First-principles data

## K₂GeF₆ (potassium fluorogermanate) (P3̄m1)
MACE-MPA-0 (machine-learned potential) results
lowest optical phonon at the zone centre (negative if imaginary): 57.09 cm⁻¹

## rhombohedral LAO (R3̄c), 3 GPa
PBEsol results
lowest optical phonon at the zone centre (negative if imaginary): 26.50 cm⁻¹
mean electronic relative permittivity: 4.762
lab value: LaAlO3 (perovskite, R-3c) at ambient pressure: electronic permittivity 4.51 (single crystal, FTIR reflectivity with factorized TO-LO fit)

## Ti₄C₃N (Pm3̄m)
PBEsol results
lowest optical phonon at the zone centre (negative if imaginary): 296.2 cm⁻¹

## zinc-blende GaSb (F-43m), +4.5% biaxial strain in the (001) plane
MACE-MPA-0 (machine-learned potential) results
lowest optical phonon at the zone centre (negative if imaginary): 184.5 cm⁻¹